Computed values

## Sc2MoAl2Ga (space group C2/m)
r2SCAN+SOC results
V/N: 17.8 Å^3/atom

## La3LuS4F4 (space group Imm2)
DFT-r2SCAN results
V/N: 18.7 Å^3/atom

## delafossite AgAlO2 (space group R-3m), +1.6% biaxial strain parallel to (10-10)
r2SCAN+D4 results
V/N: 11.2 Å^3/atom
observed: unstrained AgAlO2 (P63/mmc): volume 11.09 Å³/atom (diffraction)

## SrO2 (space group Cmcm), +2.25% uniaxial strain along [001]
r2SCAN+D3(BJ) results
V/N: 17.3 Å^3/atom
observed: unstrained SrO2 (I4/mmm): volume 13.76 Å³/atom (diffraction)

## SrYPt2Ga2 (space group P-3m1)
DFT-HSE06 results
V/N: 22.0 Å^3/atom

## LiSrZnF6 (space group P312)
WC results
V/N: 13.4 Å^3/atom

## BaCa3Be2N4 (space group Amm2)
LAK results
V/N: 16.4 Å^3/atom

## C11b Ti2Pd
PET-OMat-S (machine-learned potential) results
V/N: 16.2 Å^3/atom
observed: volume 16.00 Å³/atom (diffraction)